{"compound": "Tl2RuCl2Br4", "space_group": "C2/m", "system": "(110) surface, 5.7 Å film", "method": "r²SCAN", "mean distance to the closest neighbouring atom [Å]": 2.599, "slab thickness between the outermost nuclei [Å]": 3.016, "minimum distance between any two atoms [Å]": 2.307}
{"compound": "Ta₂CN", "space_group": "Cmc2₁", "system": "(110) slab, 4.1 Å film", "method": "PBEsol", "E_vac − EF [eV]": 3.2}
{"compound": "barium arsenide (Ba₂As)", "space_group": "I4/mmm", "system": "(100) slab, 9.8 Å film", "method": "optB88-vdW", "E_vac − EF [eV]": 2.3}
{"compound": "Ta-V-Mo compound TaVMo", "system": "(100) surface slab, about 8 Å thick (on the ordered crystal's own axes), with Ti for the outermost V", "method": "rMS-RPBEl", "calculated electronic band gap [eV]": 0.0}
{"compound": "In3AlN4", "space_group": "P3m1", "system": "Sn substituting for In (site 1 of 6), 1 in 18", "method": "HSE06", "remark": "doubtful: it includes the strain energy of another functional's geometry", "energy of substitution [eV]": 0.5}
{"compound": "Pt-Cu-Al compound Pt₂CuAl₆", "space_group": "Immm", "system": "neutral Pt antisite on the Cu site (Pt_Cu), 36-atom cell, from the pure elements", "method": "HSE06", "remark": "doubtful: it includes the strain energy of another functional's geometry", "defect formation energy [eV]": -2.5}
{"compound": "zirconium titanium niobium nitride (Zr₂Ti₃NbN₆)", "space_group": "Pmm2", "system": "neutral vacancy on the Zr sublattice (V_Zr) (site 2 of 2), 48-atom cell", "method": "LDA", "N(E) within ~0.4 eV of EF [states/eV per atom]": 0.397}
{"compound": "Zr-Nb-Bi compound Zr₃NbBi", "system": "(001) surface slab, about 11 Å thick (on the ordered crystal's own axes), with Sb for the outermost Bi", "method": "r²SCAN", "calculated electronic band gap [eV]": 0.0}
{"compound": "Nb-Pt-Ag compound Nb₆PtAg", "space_group": "Pm3̄", "system": "Li incorporated on the Ag sublattice (Li_Ag), 1 in 4", "method": "HSE06", "N(E) within ~0.4 eV of EF [states/eV per atom]": 0.773}
{"compound": "Cs2TaI6", "space_group": "Fm-3m", "method": "r²SCAN", "lattice parameter along the a axis [Å]": 11.66}
{"compound": "NaAlPH", "space_group": "P6₃mc", "system": "neutral vacancy on the P sublattice (V_P), 72-atom cell", "method": "r²SCAN+D3(BJ)", "remark": "doubtful", "calculated largest spacing between adjacent energy levels near the Fermi level [eV]": 1.527}
{"compound": "Ra₂Sr₄NiPdO₁₀", "space_group": "C2/m", "method": "r²SCAN", "remark": "doubtful: it includes the strain energy of another functional's geometry", "E_form [eV/atom]": -2.3}
{"compound": "Mg-Au-Zn compound MgAuZn₂", "space_group": "I4/mmm", "system": "(100) slab, 4.0 Å film", "method": "HSE06", "remark": "doubtful", "E_vac − EF [eV]": 3.6}
{"compound": "gallium telluride (Ga₂Te₅)", "space_group": "I4/m", "method": "PBEsol", "calculated minimum vertical band gap [eV]": 0.727, "measured": "Ga2Te5 (I4/m): smallest direct gap = 1.36 eV (film, optical absorption corrected for scattering)"}
{"compound": "Sr-Ni-Cu compound Sr₂NiCu", "space_group": "R3m", "system": "(112̄0) slab, 4.2 Å film", "method": "r²SCAN+rVV10", "E_vac − EF [eV]": 2.9}
{"compound": "orthorhombic BaTiO₃", "system": "Gd incorporated on the Ti sublattice (Gd_Ti), 1 in 8", "method": "PBEsol", "calculated largest spacing between adjacent energy levels near the Fermi level [eV]": 2.464, "calculated E_LUMO − E_HOMO [eV]": 0.000, "measured": "undoped BaTiO3 (perovskite): band gap = 3.4 eV (thermal gap (electron-hole ionisation enthalpy), extrapolated to 0 K)"}
{"compound": "In6CPN", "space_group": "P-1", "method": "r²SCAN", "E_form [eV/atom]": 0.3}
{"compound": "CuClI", "space_group": "P1̄", "system": "(100) slab, 12.0 Å film", "method": "HSEsol", "remark": "doubtful: it includes the strain energy of another functional's geometry", "surface energy per unit area [J m-2]": 0.3}
{"compound": "Rb₃TaSe₂Po₂", "space_group": "Fmm2", "system": "(110) slab, 21.2 Å film", "method": "r²SCAN", "surface energy per unit area [J m-2]": 0.2}
{"compound": "La₃Ni₂N₃P₂", "space_group": "I4/mmm", "system": "neutral native N interstitial (Nᵢ), 50-atom cell, from the pure elements", "method": "PBEsol", "defect formation energy [eV]": 0.2}
{"compound": "indium aluminum phosphide (InAl₅P₆)", "space_group": "C222", "system": "neutral vacancy on the P sublattice (V_P) (next to 3 Al and 1 In), 24-atom cell", "method": "LDA", "remark": "doubtful: the moment doesn't fit the electron count, so bands are partly filled on this k-mesh", "total spin moment per cell [μ_B]": 0.774, "maximum local spin moment [μ_B]": 0.051}
{"compound": "barium rhodium antimonide (BaRh₂Sb)", "space_group": "R3̄m", "system": "(101̄0) slab, 7.8 Å film", "method": "EV93", "E_vac − EF [eV]": 2.7}
{"compound": "Sn₂STe", "space_group": "Pmc2₁", "method": "r²SCAN", "E_form [eV/atom]": -0.3}
{"compound": "silver aluminum selenide (AgAlSe₂)", "space_group": "R3̄m", "system": "(112̄0) slab, 7.4 Å film", "method": "r²SCAN", "EA [eV]": 3.9}